Simulation summary

Crystal & Symmetry & Case & measured & Theory & Remark & Result \\
\hline
Y$_3$CuSnS$_7$ & P6$_3$, no. 173 & +1% biaxial strain in the (0001) plane & - & HSE06 & - & calculated bandgap energy 2.6 eV \\
Bi$_3$SbTe$_4$S$_2$ & Pm, no. 6 & - & - & HSE06+D3(BJ) & - & E$_{form}$ -0.3 eV atom⁻¹ \\
ordered RbLiZn$_{0.5}$Cd$_{0.5}$Se$_2$ & C222, no. 21 & - & - & MACE-MPA-0+D3(BJ) (machine-learned potential) & - & E$_{form}$ -1.1 eV atom⁻¹ \\
SbAu$_3$ & Pmmn, no. 59 & - & - & PBEsol & - & θ$_D$ from the mean sound velocity 111.7 K \\
Fr$_2$MnI$_5$Cl & I4mm, no. 107 & - & - & PBEsol+U & doubtful: it includes the strain energy of another functional's geometry & energy relative to the composition-weighted average of Fr$_2$MnCl$_6$ and Fr$_2$MnI$_6$ in their Fm$\bar{3}$m forms 2.398 meV atom⁻¹ \\
monoclinic Cu$_2$SiS$_3$ & - & +3% biaxial strain in the (001) plane, other dimensions held & - & PBEsol & - & energy relative to the unstrained structure 19.99 meV atom⁻¹; mean in-plane stress σ$_∥$ (positive = tensile) 5.830 GPa \\
La$_2$AgZn$_3$ & P$\bar{6}$m2, no. 187 & - & - & r2SCAN & - & E$_{form}$ -0.3 eV atom⁻¹ \\
rutile VO$_2$ & - & - & volume 9.77 Å³/atom (diffraction) & HSE06 & - & atomic volume 10 Å³ per atom \\